How well do first-principles methods describe LiScP2O7 (P21)?

Volume
- calculated, r²SCAN: 12.54 Å³/atom
- measured: 12.46 Å³/atom (diffraction)